DFT results

DFT (PBE) run on SnIn₃Au₄ [Pmm2], ε_biax = +1.5% in the (010) plane finished: volume per atom = 22.3 Å³ per atom
DFT (PBEsol) run on ZrHfAs₂P₂ [Pm] finished: N(E) within ~0.4 eV of EF = 0.175 states/eV per atom
PW91 run on lithium calcium germanate [I-42m], ε_biax = -0.5% in the (001) plane finished: volume per atom = 11.2 Å³ per atom; vs expt.: unstrained Li2CaGeO4 (I-42m): volume 10.89 Å³/atom (diffraction)
DFT (PBEsol) run on AlMnLa₂O₆ [P4/mmm], P = 2.5 GPa (remark: doubtful) finished: net magnetic moment μ = 0.35 μ_B/atom
DFT (PBE) run on AgIn [P-6m2] finished: formation energy per atom = 0.02 eV per atom
GW (G0W0 from PBE) run on HfGeSi₂O₈ [C2/m] finished: calculated min. direct gap = 5.429 eV
r2SCAN meta-GGA run on Fe₂ScLiO₄ [P4/mmm] finished: N(E) within ~0.2 eV of EF = 0.270 states/eV per atom, spin polarization P close to the Fermi level = -58.38 %, largest atomic spin magnetic moment = 3.196 μB
DFT (PBEsol) run on manganic oxide [R-3c], opposite spins on successive (10-10) layers finished: net magnetic moment μ = 0.00 μ_B/atom
r2SCAN meta-GGA run on SnSb2Te4, sheet finished: calculated min. direct gap = 0.875 eV
DFT (PBEsol) run on CoFe₄ [Fmmm], ε_biax = +1% in the (001) plane finished: distance from Co to its farthest first-shell neighbor = 2.449 angstrom, strain perpendicular to the (001) plane = -0.779 %
HSE06@PBE run on Ge₂NBr [Pmn2₁], lattice parameters set to Ge₂NCl values finished: calculated VBM–CBM gap = 0.88 eV
DFT-LDA run on BiSbSe₃, freestanding sheet finished: effective mass of electrons = 0.11 mₑ
DFT (PBEsol) run on SnCoPF [P4/mmm] finished: formation energy per atom = -0.34 eV per atom
DFT (PBEsol) run on α-trisilicon tetranitride [P31c], ε_biax = -0.5% in the (10-10) plane finished: lattice parameter c = 5.605 angstrom, theoretical density = 3.184 g/cm^3, average nearest-neighbor distance = 1.728 angstrom, smallest first-neighbour distance of silicon = 1.720 angstrom, distance from Si to its farthest first-shell neighbor = 1.749 angstrom, strain perpendicular to the (10-10) plane = 0.338 %; vs expt.: unstrained Si3N4 (α, P31c): a = 7.765, c = 5.622 Å, density 3.2 g/cm³ (300 K)
SevenNet-l3i5 (machine-learned potential) run on GaScYN₃ [P3m1] finished: Voigt–Reuss–Hill shear modulus = 74.61 GPa, Hill-averaged Young's modulus = 197.5 GPa, C11 = 305.5 GPa, C12 = 145.4 GPa, C13 = 108.9 GPa, C33 = 342.1 GPa
PBE+D3(BJ) run on Cd2AsI [P3m1] finished: incompressibility = 27 GPa